[DFT-r2SCAN] K6Au4BrCl in I4/mmm: V/N = 30.0 Å³/atom
[SevenNet-l3i5 (machine-learned potential)] PtZnTi4 in Cmmm: maximum phonon frequency at Γ (simulation cell) = 251.2 cm⁻¹, mixing energy relative to Ti2Pt and Ti2Zn in the I4/mmm structure = 20.04 meV per atom
[DFT-r2SCAN] PdF4 in Fdd2, +2.4% biaxial strain in the (001) plane: strain perpendicular to the (001) plane = -3.096 %
[DFT-HSE06] SnZn2S4 in I-4, at the lattice parameters of Zn2SnSe4: calculated minimum direct energy gap = 2.292 eV
[DFT-HSE06] L12 FeNi3, uniaxially strained by -1% along [110]: V/N = 11.2 Å³/atom [experiment: unstrained FeNi3 (Pm-3m): volume 11.14 Å³/atom (diffraction)]
[DFT-PBEsol] Mg2CaAs2 in P-3m1: enthalpy of formation = -0.94 eV per atom
[DFT-r2SCAN] Bi4S5Te in C2/m: V/N = 31.6 Å³/atom
[DFT-r2SCAN] TaZrLaO6 in P-31c: V/N = 14.4 Å³/atom
[mBEEF] Ni5Co in P4/mmm, uniaxially strained by -1.6% along [110]: calculated E_g = 0.00 eV
[SG4] gallium(II) oxide (GaO) in Imm2: V/N = 15.4 Å³/atom
[DFT-PBEsol] NiAs-type baria in P63/mmc, biaxial ε_∥ = -1%, (10-10) plane: V/N = 19.6 Å³/atom
[DFT-HSE06] GaPdPt2 in Fmmm: density of states within about 0.4 eV of the Fermi energy = 0.437 states/eV per atom